Calculated properties

* Rh5Ni [P4/mmm]: MACE-MPA-0 (machine-learned potential) (remark: without LO-TO splitting) highest optical phonon frequency at Γ 222 1/cm
* NiAu2Si [I-4m2]: DFT (r2SCAN) formation energy 0.1 eV/atom
* AlB2PAs2 [Imm2], -2% uniaxial strain along [010]: GW (G0W0@PBE) calculated bandgap energy 1.2 eV
* LaNbO4 [P2/c], on the lattice of LuNbO4: DD-r²SCANH calculated Eg (direct) 6.119 eV; vs observed: LaNbO4 (C2/c): optical gap = 4.35 eV (from a fit that allows for excitons, at an unstated temperature, by diffuse reflectance, on a powder)
* Ta2Ru6Al3Zn [I4mm]: DFT (PBEsol) polycrystalline transverse sound velocity 3.253 km s⁻¹, elastic Debye temperature θD 447.9 K
* AuGaSSe [P63mc]: r²SCAN+D3(BJ) mean atomic volume 23 Å³/atom
* KAgO2 [Pmmm]: hybrid DFT (HSE06) a-axis lattice constant 2.973 Å, unit cell dimension b 3.668 Å, unit-cell edge length c 5.898 Å, ρ 4.620 g cm⁻³, mean nearest-neighbour (NN) spacing 2.211 Å
* SrCo2In2 [I4/mmm], on the lattice of SrIr2In2: hybrid DFT (HSE06) (remark: doubtful) minimum optical phonon frequency ω_min at the Γ point (imaginary modes negative) 43.84 1/cm